First-principles data

compound, space group, case, functional, remark, result, lab value
olivine lithium manganese(II) phosphate, -, -, PBE+D3, D3 may have made this false, V/N 11 Å³/atom, volume = 10.81 Å³/atom (diffraction)
Ba₂B₁₀O₁₇, P1̄, -, HSE06+D3, -, "cell parameter a 6.693 Å; lattice parameter b 9.824 Å; lattice parameter c 9.997 Å; lattice angle α 76.72 deg; unit-cell angle β 83.08 deg; unit cell angle ∠(a, b) 73.33 deg", -
CuMg₂, Fddd, -, optB88-vdW, -, cell parameter a 5.256 Å; lattice parameter b 9.023 Å; lattice parameter c 18.228 Å, "a = 5.284, b = 9.07, c = 18.25 Å (diffraction, on the paper's own axes)"
AlB2-type uranium diboride, -, -, optB88-vdW, -, ΔH_f -0.6 eV per atom, formation enthalpy = -164.43 kJ/mol (298 K)
cerium hexaboride, Pm3̄m, -, DFT (r2SCAN), in its own antiferromagnetic order, net magnetization 0.0 μ_B/atom, -
C15 Mo₂Hf, -, -, BEEF-vdW, -, V/N 18 Å³/atom, volume = 17.93 Å³/atom (diffraction)
zircon (ZrSiO₄), -, -, PBE0, "of the electrons alone, at long wavelengths", index of refraction (n) 1.91; optical anisotropy Δn 0.0546, "refractive index = 1.952 (zircon, at 589 nm, single value for anisotropic crystal), size of the birefringence = 0.059 (zircon, high-type zircon)"
rock-salt europium monoselenide, -, -, PBE0, -, calculated energy band gap 1.6 eV, band gap = 1.8 eV (298 K)
B1 common salt, -, -, vdW-DF2, -, V/N 23 Å³/atom, "volume = 21.99 Å³/atom (293 K, diffraction)"
uranium trisilicide, Pm3̄m, -, DFT (PBE), -, U spin moment 0.00 μB, -
Tl4PbTe3, I4/mcm, -, hybrid DFT (HSE06), -, cell parameter a 8.934 Å; lattice parameter c 13.384 Å, "a = 8.849, c = 13.059 Å (diffraction)"
Rb2CuCl4, Cmce, -, DFT (r2SCAN), -, second-order elastic constant C66 5.1 GPa, -
Heusler GaMnRu₂, Fm3̄m, -, DFT (r2SCAN), -, cell parameter a 5.969 Å, "a = 5.992 Å (L21, 298 K)"
lithium copper vanadate, Imma, -, RPBE, it relaxed far from the starting structure, V/N 13 Å³/atom, volume = 10.29 Å³/atom (diffraction)
scheelite calcium wolframate, -, -, DFT (PBEsol), -, second-order elastic constant C33 129 GPa; second-order elastic constant C44 29.2 GPa; second-order elastic constant C66 34.5 GPa, "C33 = 132.4 GPa (1.5 K, ultrasound velocities), C44 = 34 GPa (single crystal, 293 K), C66 = 44.9 GPa (single crystal, 293 K)"
rhombohedral tetraboron carbide, -, -, "PET-MAD (a learned potential that was trained on r²SCAN), at its own relaxed structure and not DFT's", -, V/N 7 Å³/atom, -
w-indium mononitride, -, -, PBE0, -, incompressibility 145 GPa, bulk modulus = 126 GPa (wurtzite)
normal spinel magnesium aluminium oxide, -, -, vdW-DF2, -, incompressibility 173 GPa, "bulk modulus = 195 GPa (cubic, polycrystal, 293 K)"
spinel zinc iron oxide, -, -, revPBE+D3, the highest polar mode's, transverse optical phonon frequency at the Γ point 482 1/cm, -
rock-salt RbI, Fm-3m, on the r2SCAN+rVV10 structure, an optimally tuned hybrid with spin-orbit coupling, -, calculated E_g (direct) 6.60 eV, band gap = 6.3 eV (NaCl structure)
lithium metaborate, P2₁/c, on the r2SCAN structure, diffusion Monte Carlo, -, cohesive energy 5.91 eV per atom, -
zircon-type ScPO4, I41/amd, -, vdW-DF-cx, -, cell parameter a 6.586 Å; lattice parameter c 5.800 Å, "a = 6.571, c = 5.789 Å (xenotime (zircon-type) tetragonal, 300 K, powder XRD)"
KBaB5O9, P21/c, -, AM05, -, V/N 13 Å³/atom, "volume = 12.29 Å³/atom (296 K, diffraction)"
rock-salt manganous oxide, Fm3̄m, -, DFT (PBE), the mean of the levels into which its lower symmetry splits it, transverse optical phonon frequency at the Γ point 141 1/cm, "zone-centre TO phonon = 262 cm⁻¹ (main resonance of two-oscillator fit, IR reflectivity oscillator fit)"